DFT results

Measurements on TiRu2Si (Fm-3m) find a band gap of 0.24 eV (polycrystal). TiRu2Si in Fm-3m was studied in WC, where its calculated energy gap equals 0.00 eV. CaPdPtGe₂(100) surface in I4̄m2 (4.3 Å thick film) was studied in HSE, where its calculated energy gap equals 0.00 eV. Ta₄NbGe₃(001) surface in I4/mcm (11.4 Å thick film) was studied in HSE, where its calculated energy gap equals 0.00 eV. Ca3Ag2 in P4/mbm was studied in GGA-PBEsol, where its calculated energy gap equals 0.00 eV. In experiments on PbSe0.5Te0.5 (alloy, Fm-3m), the band gap is 0.3 eV (300 K, optical gap). Pb₂SeTe in P4/nmm was studied in HSE, where its calculated energy gap equals 0.81 eV. Within HSE, Ca₂BiAs(110) surface in P4/mmm (7.5 Å thick film) is found to have a calculated energy gap of 0.00 eV. Within r²SCAN, a sheet of WReS3Se in Cm (1 layer) is found to have a calculated energy gap of 0.00 eV. Within HSE, V₃WCr(110) surface in C2/m (8.7 Å thick film) is found to have a calculated energy gap of 0.00 eV.